DFT results

1T-TiS2 in P-3m1, neutral Ti vacancy, under +3% of biaxial strain in the (0001) plane, 27-atom cell, S-rich by LDA => E_form 2.8 eV
TiZrAs2Br2 in P2/m by PBE+D3(BJ) => mean density of states in a window of roughly ±0.2 eV centred on E_F 0.414 states/eV per atom
CaSb2, thin film exposing the (010) face, ~9 Å thick by PBE => work function Φ 3.8 eV
GaPt2Sb (100) in Pmn2_1, film 5.7 angstroms in thickness by WC (remark: doubtful: it includes the strain energy of another functional's geometry) => surface energy per unit area 1.3 J m-2
Co2SiO4 in Fd-3m, V(Si)×, supercell of 28 atoms by r2SCAN => mean density of states in a window of roughly ±0.4 eV centred on E_F 0.454 states/eV per atom, near-E_F spin polarization -58.32 %, net magnetic moment of the simulation cell (spin only) 27.86 μB, maximum spin magnetic moment on a single atom 2.968 μB
WNiSr2O6 in I4/m by PBEsol => maximum spin magnetic moment on a single atom 1.566 μB [experiment: ordered moment 1.9 μB (tetragonal B-site ordered double perovskite, for Ni, 1.5 K, neutron powder diffraction)]
NaBaPdH3 in P63/mmc, Ca substituting for Na, 1 in 6 by revPBE => net magnetic moment of the simulation cell (spin only) 0.994 μB, maximum spin magnetic moment on a single atom 0.123 μB
Ge2Si5C5 in Cm by r2SCAN => mean density of states in a window of roughly ±0.4 eV centred on E_F 0.122 states/eV per atom
MoVW2ScHf in Cm by WC (remark: doubtful: it includes the strain energy of another functional's geometry) => excess enthalpy over a mechanical mixture of Imm2 HfScW2Mo2 and Imm2 HfScW2V2 -17.50 meV/atom
CrTiCl6, free-standing 2D crystal by LDA => CBM depth below vacuum 5.4 eV
BaNb3O6 in R3m, Ta substituting for Nb, 1 in 9 by PBEsol => unit-cell parameter a 12.15 Å, unit-cell parameter c 2.854 Å, doped-site bond distance d_avg, averaged over the 6 nearest neighbours 2.080 Å, ΔV_atom/V_atom 0.056 %
rock salt HfN by PBEsol => bulk modulus 286 GPa [experiment: bulk modulus 260 GPa]